Formula	Symmetry	Case	experiment	Theory	Result
BaMg₂(PO₄)₂	P2₁/c	spin-paired calculation	-	r2SCAN0	calculated least direct gap 7.87 eV; density 3.39 g/cm³
Hg₁₉As₁₀Br₁₈	P-1	-	-	HSE06	calculated least direct gap 1.91 eV; calculated band gap with spin-orbit coupling 1.82 eV
Cs₂CdBr₄ (dicesium cadmium tetrabromide)	Pnma	-	-	HSE06	calculated least direct gap 4.55 eV; calculated band gap with spin-orbit coupling 4.45 eV
ordered In₀.₂₅Ga₀.₇₅N	Cm	-	In0.25Ga0.75N (alloy, P63mc): band gap 2.55 eV (film, 105 nm, 295 K, optical transmission)	HSE06	calculated least direct gap 2.22 eV; calculated band gap with spin-orbit coupling 2.22 eV
Y₂O₂Te (yttrium oxytelluride)	I4/mmm	-	-	HSE06	calculated least direct gap 3.03 eV
La₃YO₆	Ia-3	-	-	HSE06	calculated least direct gap 4.78 eV
Ruddlesden-Popper Sr2TiO4	I4/mmm	-	density 4.7 g/cm³	HSE06	calculated least direct gap 3.76 eV; density 5.05 g/cm³; energy above competing phases -11 meV/atom
LaPS	Pnma	-	-	HSE06	calculated least direct gap 1.28 eV
Ag₃AsO₄ (silver orthoarsenate)	P-43n	-	band gap 1.55 eV (powder, diffuse reflectance), density 6.657 g/cm³	HSE06	calculated least direct gap 1.45 eV; density 6.48 g/cm³; energy above competing phases -90 meV/atom
La₈Ga₂Ti₂O₁₉	Pm	-	-	HSE06	calculated least direct gap 4.20 eV
ZrGe₂O₆	P4₂/mnm	-	-	HSE06	calculated least direct gap 4.45 eV; calculated band gap with spin-orbit coupling 4.45 eV
In₆TeO₁₂	R-3	-	-	HSE06	calculated least direct gap 2.87 eV; calculated band gap with spin-orbit coupling 2.87 eV
AgAl₃As₂Te₂	P-4m2	-	-	HSE06	calculated least direct gap 1.64 eV; calculated band gap with spin-orbit coupling 1.47 eV
RbAu₃Se₂	P-3m1	-	-	HSE06	calculated least direct gap 2.54 eV; calculated band gap with spin-orbit coupling 1.72 eV
AgMg₂GaTe₄	I-42m	-	-	HSE06	calculated least direct gap 2.15 eV; calculated band gap with spin-orbit coupling 1.91 eV; density 4.73 g/cm³; energy above competing phases 10 meV/atom
Zn₃SeS₂	Cc	-	-	HSE06	calculated least direct gap 3.05 eV; calculated band gap with spin-orbit coupling 2.98 eV
YIn3N4	Cm	-	-	HSE06	calculated least direct gap 1.42 eV; calculated band gap with spin-orbit coupling 1.33 eV
SrCu₂O₃	Cmmm	-	-	r2SCAN+U	calculated least direct gap 1.97 eV
AgCuGeSe₃	Cc	-	-	HSE06	calculated least direct gap 0.45 eV; calculated band gap with spin-orbit coupling 0.40 eV
C (carbon)	Immm	-	density 2.25 g/cm³ (3D-polymerized body-centred orthorhombic, phase C, polycrystal, quenched from 13 GPa, 670 K, direct density measurement); C (diamond, Fd-3m): smallest direct gap 7.5 eV (approximate)	HSE06+D3	calculated least direct gap 1.57 eV; density 1.94 g/cm³; energy above competing phases 428 meV/atom
Ge4Te3Se	P2/c	-	-	HSE06	calculated least direct gap 0.67 eV
Na2BaGeO4	I-42m	-	-	HSE06	calculated least direct gap 5.35 eV; calculated band gap with spin-orbit coupling 5.29 eV; density 4.47 g/cm³; energy above competing phases 12 meV/atom
CdGaSbS	Pca2₁	-	-	HSE06	calculated least direct gap 1.41 eV
double perovskite barium indium tantalate	-	-	-	HSE06	calculated least direct gap 5.96 eV; calculated band gap with spin-orbit coupling 5.86 eV